compound	symmetry	case	theory	calculated smallest direct gap [eV]	observed
GeSc2Se2Te2	Imm2	(010) surface, 8.5 Å film	HSEsol	1.402	-
rutile SnO2	P42/mnm	(100) surface, 7.3 Å film	r2SCAN	2.316	bulk SnO2 (rutile, P42/mnm): band gap = 3.5 eV
rock-salt PbSe	Fm-3m	(001) surface, 12.4 Å film	SCAN	1.218	bulk PbSe (rocksalt, Fm-3m): smallest direct gap = 0.29 eV (300 K)
In2GaAlAs4	Cm	(010) face, 10.5 Å thick layer	HSE06@PBE	1.407	-
antifluorite magnesium silicide	-	(110) face, 8.9 Å thick layer	RPBE	0.632	bulk Mg2Si (fluorite, Fm-3m): smallest direct gap = 2.1 eV (Γ15 to Γ1 transition, from optical spectra)
Si3H	P-3m1	-	LDA	1.245	-
2H-SnS2	P-3m1	sheet, 2 layers	LDA+SOC	1.606	bulk SnS2 (CdI2 type, P-3m1): smallest direct gap = 2.88 eV (single crystal, forbidden direct transitions, optical absorption)
Li3Ga2AlO6	C2/m	(100) face, 12.9 Å thick layer	LDA	2.168	-
Ga2AlAs2Sb	I-4m2	-	PBE	0.174	-
YNbO4 (yttrium niobate)	P2/c	(001) face, 7.9 Å thick layer	PBE0@PBE	6.437	bulk YNbO4 (monoclinic fergusonite, C2/c): band gap = 4.55 eV (powder, UV-vis diffuse reflectance)
Hg2Zn2Se2TeS	R3m	-	HSE06	0.666	-
ordered Ge0.5Si0.5O2	Cmmm	(100) face, 9.2 Å thick layer	PBEsol	2.667	-